DFT results

- ordered PtSi₀.₂₅Ge₀.₇₅ (R3m, no. 160), on the lattice of Sn4SiGe3: LDA (remark: doubtful: a control may not isolate what it is meant to, or may not be quite as described) calculated energy gap 0.0 eV
- In₃GaAs₃P (P4/mmm, no. 123), +1.2% biaxial strain in the (001) plane: mTASK calculated energy gap 0.0 eV
- Ru₃Ir₂Ni₂ (R3̄m, no. 166), -1% biaxial strain in the (10-10) plane: PBEsol calculated energy gap 0.0 eV
- Ta₂MnFeIr₂Al₂ (P4̄m2, no. 115): PBEsol calculated energy gap 0.0 eV
- strontium pyrovanadate (Sr₂V₂O₇) (Cmcm, no. 63), on the lattice of Sr2Ta2O7: r2SCAN calculated energy gap 1.4 eV [expt.: unstrained Sr2V2O7 (P-1): band gap 2.97 eV (powder, UV-visible absorption edge)]
- Cs₂CuMnI₅Cl (Fmm2, no. 42), spins parallel: BEEF-vdW calculated energy gap 0.6 eV
- FePSe (Immm), on the lattice of TiPSe: HSE06 calculated energy gap 0.0 eV
- chrome carbide (Cr₃C₂) (Cmcm, no. 63), -1.2% uniaxial strain along [010]: HSE06 calculated energy gap 0.0 eV [expt.: unstrained Cr3C2 (Pnma): band gap 0 eV (metallic, no gap)]
- Ca4ZnCu5Ga2 (Amm2): HISS calculated energy gap 0.0 eV
- BaCrS₂ (P4/nmm, no. 129), -3% biaxial strain in the (001) plane: PBEsol+DMFT calculated energy gap 0.0 eV
- Ba3SrGe2O6 (P-3m1), -2% biaxial strain in the (10-10) plane: B1WC calculated energy gap 3.2 eV
- Co6In2SnSb (P-6m2): PBEsol calculated energy gap 0.0 eV